Computed values

With DFT-r2SCAN, we obtain for chalcostibite copper antimony disulphide an a of 6.078 Å, a cell length b of 3.791 Å and a lattice parameter c of 14.53 Å. Experiment gives it a = 6.021, b = 3.802, c = 14.501 Å (orthorhombic chalcostibite, powder XRD, on the paper's own axes).
Calculations on a (10-10)-oriented slab of Ti3Ni3GeSi2 (film thickness ~10 Å, plane indexed on the ordered lattice, Pb replacing the outermost Si atoms) with DFT-HSE06 yield a vacuum work function of 3.84 eV.
Calculations on orthorhombic ordered Hg0.5Zn0.5S0.5Te0.5 (space group I212121, #24) with HISS yield a theoretical largest eigenvalue gap in the neighborhood of the Fermi level of 1.558 eV and a theoretical energy of the lowest unoccupied state relative to the highest occupied state of 1.558 eV.
Calculations on trigonal Bi2STeCl2 (space group P3m1, #156) with PET-OMat-S+D3(BJ) (machine-learned potential) yield a GH of 12.26 GPa, a modulus of elasticity (Hill average) of 31.32 GPa, a single-crystal elastic constant C11 of 56.50 GPa, a single-crystal elastic constant C12 of 21.06 GPa, a single-crystal elastic constant C13 of 13.49 GPa and a single-crystal elastic constant C33 of 23.89 GPa.
With DFT-r2SCAN, we obtain for a hexagonal LaCoZn(10-10) slab (space group P-62m, #189) (12.1 Å slab) a nearest-neighbor distance averaged over all atoms of 2.522 Å, a slab thickness d between the centres of the outermost atoms of 10.77 Å and a smallest interatomic separation of 2.357 Å.
With PET-OMAD-S (machine-learned potential), we obtain for tetragonal BaAu2AgGa (space group I-4m2, #119) a single-crystal elastic constant C44 of 15.78 GPa, a Poisson's ratio (Voigt–Reuss–Hill average) of 0.414, a speed of sound (longitudinal, polycrystalline) of 2.866 km/s, a shear sound speed (polycrystalline) of 1.100 km/s and a Debye temperature (elastic) of 130.5 K.
Calculations on tetragonal ZrCuGe (space group I4/mmm, #139) with DFT-PBEsol yield a single-crystal elastic constant C33 of 287.6 GPa, a single-crystal elastic constant C44 of 73.45 GPa and a Poisson's ratio (Voigt–Reuss–Hill average) of 0.249.
With MACE-MPA-0 (machine-learned potential), we obtain for a monoclinic Cu4Al(010) slab (space group P21/m, #11) (8.3 Å slab) a surface energy σ of 1.29 J/m^2.
With optB88-vdW, we obtain for a neutral interstitial H atom (H(i)) in rhombohedral Ru3Sn2S2 (space group R-3m, #166) (28-atom host supercell) a DOS within ~0.4 eV of EF of 0.806 states/eV per atom.
With vdW-DF2, we obtain for a Ge-for-Si substitution (Ge(Si)) in tetragonal dipalladium silicide (space group P4/nmm, #129) (1/8 substitution) a DOS within ~0.4 eV of EF of 0.194 states/eV per atom.
With DFT-PBEsol, we obtain for an Y-for-Sr substitution (Y(Sr)) (site 1 of 2) in tetragonal Sr3Zr2RuO9 (space group P4/mmm, #123) (1/6 substitution) a substitutional energy of -0.24 eV.
Calculations on rhombohedral Au4In2Sb (space group R-3m, #166) with DFT (LDA) (remark: doubtful: it includes the strain energy of another functional's geometry) yield a formation energy from the elements of 0.06 eV per atom.